{"formula": "bridgmanite (MgSiO₃)", "sg": "Pnma, #62", "case": "Fe at the Mg position, 1/8 substitution", "xc": "HSE12s", "computed maximum bandgap in the neighbourhood of the Fermi energy [eV]": 5.601, "computed energy gap between occupied and unoccupied states [eV]": 5.601, "net μ_spin per cell [Bohr magnetons]": 4, "maximum atom-resolved spin moment [Bohr magnetons]": 3.611, "measured": "undoped MgSiO3 (enstatite, Pbca): band gap 8.8 eV (300 K, normal-incidence specular reflectance)"}
{"formula": "GaAl₂N₃", "sg": "C2/m, #12", "case": "neutral antisite Ga on the Al sublattice (site 2 of 2), supercell size: 48 atoms", "xc": "PBE0", "computed maximum bandgap in the neighbourhood of the Fermi energy [eV]": 4.846, "computed energy gap between occupied and unoccupied states [eV]": 4.846, "measured": "GaAl2N3 (alloy, P63mc): band gap 4.87 eV (film, optical transmittance and reflectance)"}
{"formula": "Cd₂Zn₂Se₃Te", "sg": "Cm, #8", "xc": "r2SCAN meta-GGA", "computed maximum bandgap in the neighbourhood of the Fermi energy [eV]": 1.125, "computed energy gap between occupied and unoccupied states [eV]": 1.125}
{"formula": "Cs2AgNbSe4", "sg": "C2/c", "xc": "HSE06 hybrid DFT", "computed maximum bandgap in the neighbourhood of the Fermi energy [eV]": 2.713, "computed energy gap between occupied and unoccupied states [eV]": 2.713}